DFT results

| Formula | Symmetry | Method | Remark | Formation enthalpy [eV per atom] | lab value |
|---|---|---|---|---|---|
| monoclinic GeSnS3Se | Pm, #6 | HSE06+D3(BJ) | - | -0.43 | - |
| tetragonal Sr2MgBN3 | P4/mmm, #123 | r2SCAN | - | -0.95 | - |
| tetragonal KAgCl2 (potassium dichloroargentate) | P-4m2, #115 | r2SCAN | doubtful | -1.38 | - |
| tetragonal NbNi | P4/mmm, #123 | AM05 | - | -0.14 | Nb6.5Ni6.5 (alloy, R-3m): formation enthalpy -293.8 kJ/mol (calorimetry) |
| monoclinic La3Y3In2GaGe3 | C2, #5 | MACE-MPA-0 (machine-learned potential) | - | -0.69 | - |
| hexagonal Mg4IrPtIn2 | P-6m2, #187 | r2SCAN+SOC | - | -0.48 | - |
| monoclinic La4Ge2Br3Cl | Cm, #8 | r2SCAN | doubtful: it includes the strain energy of another functional's geometry | -1.87 | - |
| orthorhombic Ag3NbSe2Te2 | Cmm2, #35 | HSE06 | - | -0.46 | - |
| rhombohedral PbLa2SnO6 | R3, #146 | SCAN+rVV10 | - | -2.68 | - |
| PdCuGa2 | P4/mmm | HSE06 | doubtful: it includes the strain energy of another functional's geometry | -0.40 | - |
| tetragonal CdNbAu2 | P4/mmm, #123 | r2SCAN | - | -0.18 | - |
| hexagonal SrAuAs | P-6m2, #187 | MS-PBEl | - | -0.97 | - |
| tetragonal Ti4NiAl | I422, #97 | MACE-MPA-0 (machine-learned potential) | - | -0.18 | - |
| Zr2Ti2SnSb | I4mm | r2SCAN+SOC | - | -0.62 | - |
| Nb3B4 | Immm | WC | - | -0.84 | - |
| Zr3CN2 | P-62m | HSE06 | doubtful: it includes the strain energy of another functional's geometry | -1.05 | - |
| monoclinic In2GaP2Bi | Cm, #8 | PET-OMat-S (machine-learned potential) | - | -0.12 | - |
| trigonal BaCdO2 | P3_121, #152 | PBEsol | - | -1.84 | - |
| tetragonal ordered Zr0.25Ti0.75C | I4/mmm, #139 | GAM | - | -0.19 | - |
| monoclinic K6Cd3O | C2/m, #12 | MACE-MPA-0 (machine-learned potential) | - | -0.36 | - |
| tetragonal Bi2Te3 (bismuth telluride) | I4_1md, #109 | r2SCAN | doubtful: it relaxed to a cell whose proportions differ from the given one's by over 8% | -0.03 | Bi2Te3 (trigonal, R-3m): formation enthalpy -79 kJ/mol |
| orthorhombic AgGaSSe | I2_12_12_1, #24 | PBEsol | - | -0.47 | - |
| SrLa2HfO6 | R3 | RPA@r2SCAN | doubtful: it includes the strain energy of another functional's geometry | -3.55 | - |
| tetragonal Ti2Nb2CN3 | P4mm, #99 | BLYP | doubtful: it includes the strain energy of another functional's geometry | -1.19 | - |
| BaMgAgGe2 | I-4m2 | HSE06 | doubtful: it includes the strain energy of another functional's geometry | -0.45 | - |
| trigonal In4Al2PSb5 | P3m1, #156 | WC | doubtful: it includes the strain energy of another functional's geometry | -0.09 | - |
| trigonal Mg5ZnTe6 | P-31m, #162 | OFR2 | - | -0.78 | - |
| monoclinic Fe4CoNiB4 | C2/m, #12 | HSE06 | - | -0.16 | - |
| tetragonal ordered BaSe0.5Te0.5 | P4/mmm, #123 | r2SCAN | - | -2.22 | - |
| hexagonal Hf4C2AsTe | P-6m2, #187 | HSE06 | - | -1.04 | - |
| orthorhombic HfTi2NbN4 | Pmm2, #25 | RPA@r2SCAN | - | -1.54 | - |
| orthorhombic SrAl | Cmcm, #63 | PBEsol | - | -0.15 | - |